First-principles data

Formula, Space group, System, Theory, Remark, Result, experimental value
NbWMoCo5, "Amm2, No. 38", -, HSE, -, density of electronic states g(E) within roughly 0.4 eV on either side of the Fermi level 0.409 states/eV per atom; spin polarization near the Fermi level -0.12 %; maximum local spin moment 1.750 μ_B, -
U2RuC2, "I4/mmm, No. 139", -, BEEF-vdW, -, density of electronic states g(E) within roughly 0.4 eV on either side of the Fermi level 1.364 states/eV per atom; spin polarization near the Fermi level 46.01 %; maximum local spin moment 0.785 μ_B, -
WTiMo2S8, "Imm2, No. 44", "neutral titanium antisite on the molybdenum site, 24-atom supercell", rVV10, -, density of electronic states g(E) within roughly 0.4 eV on either side of the Fermi level 0.544 states/eV per atom, -
Nb2Mo2C3, "C2/m, No. 12", "substitutional hafnium impurity at the niobium site, substitution level 1/8", AM05, -, density of electronic states g(E) within roughly 0.4 eV on either side of the Fermi level 0.405 states/eV per atom, -
NaCl-type yttrium monoselenide, -, "substitutional tellurium impurity at the selenium site, substitution level 1/27", HSE, -, density of electronic states g(E) within roughly 0.4 eV on either side of the Fermi level 0.398 states/eV per atom, -
Ag2SnSbTe4, P2/m, "neutral Sn vacancy, 32-atom cell", r²SCAN, -, density of electronic states g(E) within roughly 0.4 eV on either side of the Fermi level 0.389 states/eV per atom, -
Sr2Ag5Zn5, "Pmmm, No. 47", "substitutional calcium impurity at the strontium site (next to 10 Ag and 8 Zn), substitution level 1/4", N12, -, density of electronic states g(E) within roughly 0.4 eV on either side of the Fermi level 0.442 states/eV per atom, -
HfTa4Nb2C7, P-1, "neutral H interstitial, 28-atom cell", r²SCAN+SOC, -, density of electronic states g(E) within roughly 0.4 eV on either side of the Fermi level 0.264 states/eV per atom, -
ScHfPt, "Pnma, No. 62", "neutral oxygen interstitial defect, 24-atom supercell", HSE, -, density of electronic states g(E) within roughly 0.4 eV on either side of the Fermi level 0.428 states/eV per atom, -
Sn3Ge8C3, Cm, "neutral Sn vacancy (site 2 of 3), 42-atom cell", r²SCAN, -, density of electronic states g(E) within roughly 0.4 eV on either side of the Fermi level 0.140 states/eV per atom, -
Ru7Rh5, P-6m2, -, r²SCAN-L, -, density of electronic states g(E) within roughly 0.4 eV on either side of the Fermi level 1.124 states/eV per atom, -
NbAuAl, "I4mm, No. 107", "neutral gold vacancy defect, 27-atom supercell", TM, -, density of electronic states g(E) within roughly 0.4 eV on either side of the Fermi level 0.486 states/eV per atom, -
Ru3RhPt2, P3m1, -, r²SCAN, -, density of electronic states g(E) within roughly 0.4 eV on either side of the Fermi level 1.020 states/eV per atom, -
ε-FeSi-type nickel monosilicide, -, "substitutional carbon impurity at the silicon site, substitution level 1/16", HSE, -, density of electronic states g(E) within roughly 0.4 eV on either side of the Fermi level 0.198 states/eV per atom, -
Cr2Ta2C3, "P-1, No. 2", "neutral helium interstitial defect, 35-atom supercell", r²SCAN-L, -, density of electronic states g(E) within roughly 0.4 eV on either side of the Fermi level 0.515 states/eV per atom, -
ZrRhAs, "Pnma, No. 62", "substitutional copper impurity at the rhodium site, 12.5% Cu doping", HSE, -, density of electronic states g(E) within roughly 0.4 eV on either side of the Fermi level 0.285 states/eV per atom, -
Cu9GaAl2, "P4/mmm, No. 123", "substitutional cadmium impurity at the aluminum site, substitution level 1/8", GGA-PBEsol, -, density of electronic states g(E) within roughly 0.4 eV on either side of the Fermi level 0.289 states/eV per atom, -
Ba3Au2Ge4, "C2/m, No. 12", -, GAM, -, density of electronic states g(E) within roughly 0.4 eV on either side of the Fermi level 0.541 states/eV per atom, -
1T-hafnium ditelluride, "P-3m1, No. 164", "substitutional gallium impurity at the hafnium site, substitution level 1/9", r²SCAN, -, density of electronic states g(E) within roughly 0.4 eV on either side of the Fermi level 0.238 states/eV per atom, -
Sr2Cu6As5, "I4/mmm, No. 139", "neutral copper vacancy defect (4-fold site), 26-atom supercell", r²SCAN+SOC, -, density of electronic states g(E) within roughly 0.4 eV on either side of the Fermi level 0.261 states/eV per atom, -
La5Zn2Sn, "I4/mcm, No. 140", "neutral tin antisite on the zinc site, 32-atom supercell", MS-PBEl, -, density of electronic states g(E) within roughly 0.4 eV on either side of the Fermi level 1.141 states/eV per atom, -
NpAl3, Pm-3m, -, HISS, not the ground state, density of electronic states g(E) within roughly 0.4 eV on either side of the Fermi level 0.563 states/eV per atom; spin polarization near the Fermi level 32.72 %; maximum local spin moment 3.055 μ_B, "ordered moment = 1.3 μB (polycrystal, for Np, neutron diffraction and 237Np Mössbauer spectroscopy)"
Sr2Cu3Se2O2, "I4/mmm, No. 139", "neutral copper vacancy defect (4-fold site), 36-atom supercell", r²SCAN, "doubtful: a missing or small moment may come from starting with too little spin, or none", density of electronic states g(E) within roughly 0.4 eV on either side of the Fermi level 0.293 states/eV per atom, -
Ni6AuIn3Sn2, "Pmm2, No. 25", "substitutional gallium impurity at the tin site (site 1 of 2), substitution level 1/4", r²SCAN, -, density of electronic states g(E) within roughly 0.4 eV on either side of the Fermi level 0.610 states/eV per atom, -
ZnMoN2, "P63mc, No. 186", -, GGA-PBEsol, -, density of electronic states g(E) within roughly 0.4 eV on either side of the Fermi level 0.054 states/eV per atom, -
TaW3Se6Te2, "P3m1, No. 156", -, LDA, -, density of electronic states g(E) within roughly 0.4 eV on either side of the Fermi level 0.247 states/eV per atom, -
Ca9Bi3N2, "P-3m1, No. 164", "neutral calcium vacancy defect (13-fold site), 28-atom supercell", LDA, -, density of electronic states g(E) within roughly 0.4 eV on either side of the Fermi level 0.187 states/eV per atom, -
Zr3Ti3CoS2, "P-62m, No. 189", -, BLYP, -, density of electronic states g(E) within roughly 0.4 eV on either side of the Fermi level 0.846 states/eV per atom, -
Sr5Au2Ag, "Fmmm, No. 69", -, r²SCAN, -, density of electronic states g(E) within roughly 0.4 eV on either side of the Fermi level 0.626 states/eV per atom, -
Ag5Cu, "P4/mmm, No. 123", "neutral silver interstitial, 24-atom supercell", GGA-PBEsol, -, density of electronic states g(E) within roughly 0.4 eV on either side of the Fermi level 0.258 states/eV per atom, -
Rh3Cu4, "I4/mmm, No. 139", -, rev-vdW-DF2, -, density of electronic states g(E) within roughly 0.4 eV on either side of the Fermi level 0.990 states/eV per atom, -
Mg4Pd5Cu, "P4/mmm, No. 123", "substitutional gold impurity at the palladium site (next to 4 Cu, 4 Mg and 6 Pd), substitution level 1/20", rev-vdW-DF2, -, density of electronic states g(E) within roughly 0.4 eV on either side of the Fermi level 0.311 states/eV per atom, -